Calculated properties

At the r²SCAN level, NaBaHfBiO6 (space group I-4m2) shows an average volume per atom of 14 Å³ per atom.
According to Tersoff (force field), GeSi₉ (space group Cm) (at 6 GPa) has an average volume per atom of 19 Å³ per atom.
According to GGA-PBEsol, SnAuCu₂ (space group F4̄3m) has an average volume per atom of 16 Å³ per atom.
At the MACE-MPA-0 (machine-learned potential) level, In4Ga2PAs5 (space group P3m1) (at 4.5 GPa) shows an average volume per atom of 25 Å³ per atom.
At the GGA-PBE level, NbNa₂SbO₆ (space group R3̄) shows an average volume per atom of 12 Å³ per atom.
According to AM05, AlAgPtNi (space group F4̄3m) has an average volume per atom of 14 Å³ per atom.
At the GGA-PBEsol level, PtIrNa₈O₈ (space group P4/m) (+3.6% strain applied along the [110] axis) shows an average volume per atom of 14 Å³ per atom.
According to PET-OMAD-S (machine-learned potential), WNb2 (space group P-3m1) (+1% biaxial strain in the (0001) plane) has an average volume per atom of 17 Å³ per atom.
At the revPBE level, Nb₂TaN₃ (space group C2/m) (at 5 GPa) shows an average volume per atom of 11 Å³ per atom.
At the GGA-PBEsol level, SnGeSe2 (space group R-3m) shows an average volume per atom of 24 Å³ per atom.
According to GGA-PBE, NiPdCoFe (space group P4mm) has an average volume per atom of 12 Å³ per atom.
At the rigid-ion Morse (force field) level, TiZr₂GeO₈ (space group Cm) (biaxial ε∥ = +3%, (100) plane) shows an average volume per atom of 14 Å³ per atom.
According to MACE-MPA-0 (machine-learned potential), La2FeTiO6 (space group P4/mmm) has an average volume per atom of 12 Å³ per atom.
According to GGA-PBE, K2SnCl6 (space group Fm-3m) (at 1 GPa) has an average volume per atom of 28 Å³ per atom. In experiments on K2SnCl6 (Fm-3m) at ambient pressure, the volume is 27.64 Å³/atom (diffraction).
At the revPBE level, Sn₂Ag₂Ni₃Pd (space group Pm) (biaxial ε∥ = +0.75%, (010) plane) shows an average volume per atom of 16 Å³ per atom.
According to r2SCAN+rVV10, NbP (space group I4₁md) (biaxial ε∥ = -3%, (001) plane) has an average volume per atom of 16 Å³ per atom.